Computed values

In experiments on MnGeO3 (orthopyroxene (enstatite type), Pbca), the density is 4.777 g/cm³ (X-ray lattice constants). At the r2SCAN+U level, monoclinic MnGeO<sub>3</sub> shows a density of 4.89 g/cm³ and a decomposition energy (negative if stable) of -11 meV atom⁻¹.

According to HSE06, K<sub>2</sub>ZnS<sub>2</sub> (Ibam, No. 72) has an atomic volume of 26.6 Å³ per atom.

According to r2SCAN+rVV10, Ca<sub>5</sub>B<sub>3</sub>N<sub>6</sub> (Im-3m, No. 229) has a Drude plasma frequency for E ∥ a of 1.95 eV, a plasma frequency along the b axis of 1.95 eV, an ω<sub>p</sub>,c of 1.95 eV and a largest principal value of the plasma frequency tensor of 1.95 eV.

In the lab, BiAsO4 (P21/c) shows a density of 6.86 g/cm³ (rooseveltite, monazite type). At the HSE06 level, rooseveltite (BiAsO<sub>4</sub>) shows a calculated direct gap E<sub>g</sub>^dir of 4.97 eV, a density of 7.04 g/cm³ and a decomposition energy (negative if stable) of 10 meV atom⁻¹.

According to perturbation theory (r2SCAN), monoclinic BiScO<sub>3</sub> has a high-frequency dielectric constant ε<sub>∞</sub> used in the AMSET calculation of 5.3.

At the PBEsol level, Ti<sub>2</sub>NbSb (P4/mmm, No. 123) shows a shear modulus G of 73 GPa and a modulus of elasticity in tension of 187 GPa.

According to time-dependent r2SCAN, OsSi<sub>2</sub> (Cmce, No. 64) has an energy of the dominant peak in the electron energy-loss spectrum from time-dependent DFT of 22.5 eV.

According to AMSET without the carriers' screening of phonons (r2SCAN's bands fitted to HSE06's, with spin-orbit coupling), chalcopyrite AgAlSe<sub>2</sub> (I-42d, No. 122) has a relative contribution of polar optical phonons to hole scattering in the pure crystal at 600 K of 92 %, an AMSET p-type PF_best/PF_worst at 600 K and the optimal doping for the best axis of 1.5, a p-type PF_max (AMSET, best axis, 600 K) of 12.4 μW/(cm K²), an AMSET-predicted p-type electrical conductivity at a carrier density of 10¹⁹ cm⁻³ and T = 600 K of 7 S/cm and a μ<sub>p</sub> from AMSET at 600 K and 10¹⁹ holes/cm³ of 4 cm²/(V s).

At the strained cells' levels (r2SCAN, without spin-orbit coupling) level, Ca2BiF (Cmcm) (temperature: 900, bands: hse06, carriers: electrons, doping: 19) shows an electron deformation potential of 2.3 eV.

At the r²SCAN level, Hf<sub>5</sub>Al<sub>2</sub>C<sub>3</sub> (01-12) (R-3m, No. 166) shows a work function Φ of 3.79 eV.

According to r²SCAN, ZrMoGe (Pnma, No. 62) has a smallest zone-centre mode Grüneisen parameter γ<sub>i</sub> (ω > 50 cm⁻¹) of 1.11, a mode Grüneisen parameter γ<sub>i</sub> for the highest zone-centre optical mode of 1.74, a dω/dP of the highest-frequency Γ-point mode of 2.90 cm⁻¹ per GPa, a maximum phonon frequency ω<sub>max</sub> at the Gamma point (no NAC) of 297 cm^-1, a pressure coefficient of the highest-frequency Raman mode of 2.90 cm⁻¹ per GPa and a bulk modulus K under hydrostatic loading of 178 GPa.

At the r²SCAN level, Hf<sub>2</sub>V<sub>2</sub>C<sub>3</sub> (C2/m, No. 12) shows a density of 9.71 g/cm³, a decomposition energy (negative if stable) of 23 meV atom⁻¹ and a DOS at the Fermi level of 0.37 per eV per atom.

At the r²SCAN level, VCo<sub>2</sub>Ni (02-21) (R-3m, No. 166) shows a surface energy γ of 2.61 J/m2.

According to r2SCAN+D4, Nb2PtTe6 (C2/m) has a density of 7.65 g/cm³, a decomposition energy (negative if stable) of 34 meV atom⁻¹ and a DOS at the Fermi level of 0.22 per eV per atom.

According to DD-RSH-CAM with spin-orbit coupling, sulvanite-type Cu<sub>3</sub>VTe<sub>4</sub> (P-43m, No. 215) has a calculated DD-RSH-CAM minimum direct gap minus fundamental gap of 0.28 eV.

At the r2SCAN+rVV10 level, the (011) surface of In3Sb2Te (Immm) shows a surface energy γ of 0.55 J/m2.

At the r²SCAN level, Nb<sub>5</sub>Bi (Cmmm, No. 65) shows a compression modulus of 165 GPa.

At the r2SCAN, harmonic level, CaSn<sub>2</sub>O<sub>5</sub> (Pbam, No. 55) shows a r2SCAN-calculated lowest optical vibrational frequency at Γ (minus sign for imaginary modes) of 64 cm^-1, a highest q = 0 phonon frequency from the analytic part of the r2SCAN dynamical matrix of 748 cm^-1, a r2SCAN minimum phonon frequency ω<sub>min</sub> over cell-doubling modes (< 0 if imaginary) of 23 cm^-1, a largest imaginary phonon frequency (r2SCAN, given as negative, 0 if none) of 0 cm^-1, a maximum phonon wavenumber at the r2SCAN level of 749 cm^-1 and a phonon DOS centroid (r2SCAN) of 351 cm^-1.

As measured, La2S3 (Pnma) has a volume of 25.78 Å³/atom (diffraction). At the r2SCAN+rVV10 level, alpha-La<sub>2</sub>S<sub>3</sub> shows an atomic volume of 24.9 Å³ per atom.

At the r2SCANh level, Ba<sub>2</sub>LuBiO<sub>6</sub> (R-3, No. 148) (remark: without LO-TO splitting) shows a maximum zone-center phonon frequency (no LO-TO splitting) of 713 cm^-1.

According to r²SCAN, ScNi<sub>2</sub>Al (Fm-3m, No. 225) has a shear modulus G of 68 GPa and a modulus of elasticity in tension of 176 GPa.

According to HSE06, KCuTe<sub>2</sub> (P4/nmm, No. 129) has a calculated band gap E<sub>g</sub> of 0.00 eV.

At the Meep, on r2SCAN+U with the gap of HSE06 level, Cu<sub>2</sub>Mg(PO<sub>4</sub>)<sub>2</sub> (P2<sub>1</sub>/c, No. 14) (gap: HSE06, wavelength: 248, period: 100, width: 30, height: 150) shows a wire-grid polarizer extinction ratio at 248 nm of 3.9 dB and a WGP transmission T (λ = 248 nm) of 75 %.

According to strained cells' levels (r2SCAN, without spin-orbit coupling), MgSn2O3 (Pnma) has a hole deformation potential of 1.8 eV.

Experimentally, GeS2 (phase not stated) has a density of 3.09 g/cm³. According to HSE06+D3, 1T-GeS<sub>2</sub> (P-3m1, No. 164) has a calculated direct gap E<sub>g</sub>^dir of 2.11 eV, a density of 4.04 g/cm³ and a decomposition energy (negative if stable) of 93 meV atom⁻¹.

According to r²SCAN, Co<sub>3</sub>Al<sub>2</sub>B<sub>2</sub> (Cmmm, No. 65) has a magnetic moment of 0.32 μB per atom.

At the r²SCAN level, RuRh<sub>8</sub> (1 0 0) (I4/mmm, No. 139) shows a surface energy γ of 2.65 J/m2.

At the optB86b-vdW level, GeH<sub>3</sub>Cl (Cmc2<sub>1</sub>, No. 36) shows a density of 2.31 g/cm³ and a decomposition energy (negative if stable) of 86 meV atom⁻¹.

According to r²SCAN, Ti<sub>5</sub>Zn<sub>2</sub>Al (I4/mmm, No. 139) has an atomic volume of 16.1 Å³ per atom.

At the r2SCAN+U level, ZrWO<sub>4</sub> (P-1, No. 2) (NSP calculation) shows a density of 8.02 g/cm³.

At the perturbation theory (r2SCAN) level, Sb<sub>2</sub>SeS<sub>2</sub> (R-3m, No. 166) shows a high-frequency dielectric constant ε<sub>∞</sub> used in the AMSET calculation of 17.4.

According to DD-RSH-CAM with spin-orbit coupling, arsenopyrite-type IrN<sub>2</sub> has a calculated band gap E<sub>g</sub> of 0.79 eV.